Computed values

1. ordered In0.125Ga0.625Al0.25Sb (space group R3m): PET-OMAD-S (machine-learned potential) volume 29.4 Å³/atom
2. Ti2HfCN2 (space group I4/mmm): PBEsol elastic constant C33 644.1 GPa, elastic constant C44 178.0 GPa, Poisson's ratio (Hill average) 0.212, longitudinal speed of sound in a polycrystal 8.004 km/s, transverse speed of sound in a polycrystal 4.836 km/s, elastic Debye temperature 730.3 K
3. La4 O1 (space group Pm-3m): MACE-MPA-0 (machine-learned potential) longitudinal speed of sound in a polycrystal 3.610 km/s, transverse speed of sound in a polycrystal 2.124 km/s, elastic Debye temperature 230.0 K
4. Ti6InBi (space group P-6m2): HSE06 volume 18.0 Å³/atom
5. F4 Lu3 S4 Sc1 (space group I4mm): HSE06 calculated band gap 2.04 eV
6. Ni1 Rh3 (space group P-6m2): r2SCAN (remark: not the ground state; doubtful) resistivity from phonons at 300 K (in the basal plane) 14.66 μΩ cm, resistivity from phonons at 300 K (along c) 12.10 μΩ cm, electron-phonon coupling constant λ 0.464, electrons' mean free path at 300 K 3.876 nm
7. rock-salt barium telluride (space group Fm-3m): PBEsol volume 41.8 Å³/atom [measured: volume 42.62 Å³/atom (diffraction)]
8. Cd1 Mg1 Te7 Zn5 (space group Cm): PBEsol lowest optical phonon at the zone centre (negative if imaginary) 27.43 cm⁻¹
9. Cu1 Pd2 Zn5 (space group I4/mmm): r2SCAN+rVV10 volume 13.4 Å³/atom
10. Li2 Mg1 Sn1 Te4 (space group P2/m): PBEsol density of states within about 0.2 eV of the Fermi level 0.480 states/eV per atom
11. ordered In0.25Al0.75 (space group Cmmm): MACE-MPA-0 (machine-learned potential) volume 19.0 Å³/atom
12. Tl3TeBr (space group C2/m), +3% biaxial strain in the (100) plane, other dimensions held: GW (G0W0 from HSE06) calculated band gap 1.19 eV